Simulation summary

Task: estimate the PET-OMat-S (machine-learned potential) result for rhombohedral germanium monotelluride.
Answer: volume 28.3 Å³/atom
Experiment gives GeTe (Fm-3m) a volume of 26.81 Å³/atom (diffraction).

Q: What does r2SCAN give for a sheet of hafnium pentatelluride (+1.5% biaxial strain in its plane)?
A: The theoretical band gap is 0.00 eV.

Q: What does r2SCAN give for Cd₄TeS₃ (space group P4̄3m, #215) (+2.4% uniaxial strain along [111])?
A: The volume is 27.9 Å³/atom.

Q: What does PBE give for Ti₃HfSi₄ (space group Pm, #6) (-4.5% biaxial strain in the (001) plane, other dimensions held)?
A: The theoretical band gap is 0.00 eV.

Q: What does SevenNet-l3i5 (machine-learned potential) give for Pb₂Cd₂AgAu (space group F222, #22) (remark: doubtful: it relaxed to a cell whose proportions differ from the given one's by over 8%)?
A: The volume is 25.0 Å³/atom.

Q: What does HSE06 give for MgZnGe2O6 (space group R3)?
A: The theoretical smallest direct gap is 5.011 eV.

Task: estimate the PBE result for a sheet of Sc₂PCl₂I (+3% biaxial strain in its plane).
Answer: ionization energy 4.87 eV

Task: estimate the PBEsol result for CuBaF₄ (space group Cmc2₁, #36).
Answer: density of states within about 0.4 eV of the Fermi level 0.325 states/eV per atom